Simulation summary

Task: estimate the r2SCAN+rVV10 result for CuHgInTe3 [Cc].
Answer: cell volume per atom 31.3 A^3/atom

Task: estimate the r2SCAN result for AlSiP3 [Pnma].
Answer: cell volume per atom 17.8 A^3/atom
Experiment gives it a volume of 17.61 Å³/atom (diffraction).

Task: estimate the r2SCAN+U result for olivine FeMgO4Si.
Answer: cell volume per atom 10.7 A^3/atom

Task: estimate the r2SCAN result for GaSm2Te [R-3m].
Answer: cell volume per atom 29.1 A^3/atom

Task: estimate the r2SCAN result for Ir3La4Ni [Pmm2].
Answer: cell volume per atom 23.8 A^3/atom

Q: What does r2SCAN+rVV10 give for InO4W [P-1]?
A: The cell volume per atom is 11.8 A^3/atom.

Task: estimate the r2SCAN result for Pt3Sb [I4/mmm].
Answer: cell volume per atom 16.8 A^3/atom

Task: estimate the r2SCAN+rVV10 result for Ca5Ge3O11 [P-1].
Answer: cell volume per atom 13.4 A^3/atom
In experiments on it, the volume is 13.60 Å³/atom (diffraction).

Task: estimate the r2SCAN result for Al2Zn [P-3m1].
Answer: cell volume per atom 15.5 A^3/atom

Task: estimate the HSE06 result for SrBiMnFeO6 [R3].
Answer: cell volume per atom 11.6 A^3/atom

Task: estimate the r2SCAN+rVV10 result for AsTe3Y3 [P21/m].
Answer: cell volume per atom 31.3 A^3/atom

Task: estimate the r2SCAN+U result for AgO6V2 [P-1].
Answer: cell volume per atom 11.6 A^3/atom

Task: estimate the r2SCAN result for Cu4MnSn [F-43m].
Answer: cell volume per atom 13.8 A^3/atom

Q: What does r2SCAN give for GaRhY2 [P21/m]?
A: The cell volume per atom is 22.5 A^3/atom.

Q: What does r2SCAN give for C16MnTa8Tm7 [P-1] (spin polarization neglected)?
A: The cell volume per atom is 12.4 A^3/atom.

Q: What does r2SCAN give for Ag3In3Mg [R-3m]?
A: The cell volume per atom is 21.0 A^3/atom.

Q: What does r2SCAN give for O6Sr2TaY [I4/m]?
A: The cell volume per atom is 14.1 A^3/atom.
When O6Sr2TaY (P21/c) is measured, the volume is 14.04 Å³/atom (293 K, diffraction).

Q: What does vdW-DF-cx give for PbSi4Te4Se [R3m]?
A: The cell volume per atom is 25.4 A^3/atom.

Q: What does r2SCAN+U+rVV10 give for CaNi4O8 [R-3m]?
A: The cell volume per atom is 11.8 A^3/atom.

Q: What does HSE06 give for O5SrV2 [Pmmn]?
A: The cell volume per atom is 13.5 A^3/atom.

Q: What does r2SCAN give for Cd3S2Se [Cmc21]?
A: The cell volume per atom is 26.5 A^3/atom.

Q: What does r2SCAN give for SbSe4U [C2/m]?
A: The cell volume per atom is 31.0 A^3/atom.

Q: What does r2SCAN+rVV10 give for Cd4Te5Zn [R3m]?
A: The cell volume per atom is 33.3 A^3/atom.

Task: estimate the r2SCAN result for CHf2Si [P63/mmc] (spin polarization neglected).
Answer: cell volume per atom 15.4 A^3/atom